Computed values

## Li3MnN2 (Ibam)
r²SCAN results
B0: 85 GPa

## V4MnFe2 (I4/mmm)
r²SCAN results
B0: 119 GPa

## B20 CoSi (P213)
r²SCAN results
B0: 246 GPa
experimental value: bulk modulus 207 GPa

## Co₂Pd₄P (P4/mmm)
r²SCAN results
B0: 177 GPa

## CoSn (R3̄m)
r²SCAN results
B0: 51 GPa

## FeRuO₄ (Pnc2)
r²SCAN results
B0: 209 GPa

## LiZnP (F-43m)
r²SCAN results
B0: 70 GPa

## Na₂FeRuO₆ (P2₁/c)
r2SCAN+U results
B0: 126 GPa

## Mn2Ni2GaAs (P21/m)
r²SCAN results
B0: 119 GPa

## HfP₂S₆ (Fdd2)
r²SCAN results
B0: 13 GPa

## AlVSiBO₆ (P2₁/c)
r2SCAN+U results
B0: 204 GPa

## MnCo₃Al₄ (P4/mmm)
r²SCAN results
B0: 140 GPa